crystal	symmetry	experiment	theory	result
CdIBr	P3m1	-	r2SCAN+rVV10 shifted to the HSE06 gap	long-wavelength index of refraction 2.14; ε∞ 4.56; 589 nm refractive index 2.22; zero-frequency electronic birefringence Δn(0) 0.042; birefringence at a wavelength of 589 nm 0.049; reciprocal dispersive power 18
Bi12SiO20	I23	refractive index = 2.54, electronic permittivity = 5.7 (long-wavelength limit of the refractive index squared)	r2SCAN shifted to the HSE06 gap	long-wavelength index of refraction 2.25; ε∞ 5.08; 589 nm refractive index 2.34; reciprocal dispersive power 21; energy at which direct absorption first reaches 1 per micrometre 4.11 eV; calculated absorption threshold measured from the band-gap energy 0.19 eV